At the DFT (r2SCAN) level, Sr(N3)2 (#70) (remark: without LO-TO splitting) shows a highest optical phonon frequency at Γ of 2182 cm-1.

At the r2SCAN+U level, Mg3MoN3 (Cmcm) (remark: has imaginary modes; without LO-TO splitting) shows a highest optical phonon frequency at Γ of 825 cm-1.

At the r2SCAN+rVV10 level, SrP (P-62m) (remark: without LO-TO splitting) shows a highest optical phonon frequency at Γ of 429 cm-1.

According to DFT (r2SCAN), AgBiCuF6 (#15) (remark: has imaginary modes; without LO-TO splitting) has a highest optical phonon frequency at Γ of 482 cm-1.

According to DFT (r2SCAN), Lu2Mo4O15 (P21/c) (remark: without LO-TO splitting) has a highest optical phonon frequency at Γ of 988 cm-1.

According to r2SCAN+rVV10, Sr2ZnSbAs (#36) (remark: without LO-TO splitting) has a highest optical phonon frequency at Γ of 182 cm-1.

At the r2SCAN+rVV10 level, CaI2·2H2O (#12) (remark: without LO-TO splitting) shows a highest optical phonon frequency at Γ of 3613 cm-1.

According to r2SCAN+U, Bi6CoO8(SO4)2 (#5) (remark: without LO-TO splitting) has a highest optical phonon frequency at Γ of 1172 cm-1.

At the r2SCAN+U level, Ba3MnTi2O8 (#164) (remark: has imaginary modes; without LO-TO splitting) shows a highest optical phonon frequency at Γ of 806 cm-1.

At the DFT (r2SCAN) level, rock salt AgBr (#225) (remark: without LO-TO splitting) shows a highest optical phonon frequency at Γ of 83 cm-1. When AgBr (Fm-3m) is measured, the highest zone-centre phonon is 79 cm⁻¹ (290 K, far-infrared reflection).

According to r2SCAN+rVV10, CoNb2S6 (#2) (remark: without LO-TO splitting) has a highest optical phonon frequency at Γ of 414 cm-1.

At the DFT (r2SCAN) level, NaLiS (#129) (remark: without LO-TO splitting) shows a highest optical phonon frequency at Γ of 450 cm-1.